Calculated properties

Crystal & Space group & Case & lab value & Method & Result \\
\hline
Pt$_3$NiO$_8$ & R$\bar{3}$m, rhombohedral & - & - & r2SCAN+rVV10 & theoretical direct band gap 0.831 eV \\
MoTe2 & P-6m2 & sheet, 1 layer & bulk MoTe2 (P63/mmc): smallest direct gap 1.06 eV (spectroscopic ellipsometry) & HISS+SOC & theoretical direct band gap 1.234 eV; m$_h$* (harmonic average over directions) 0.419 m_0 \\
Li$_2$ZnSiS$_4$ & I$\bar{4}$, tetragonal & (1 0 0) face, film 13.8 angstroms in thickness & - & HISS & theoretical direct band gap 4.634 eV \\
CsK2Cl3 & Immm & - & - & HSE06 & theoretical direct band gap 6.180 eV \\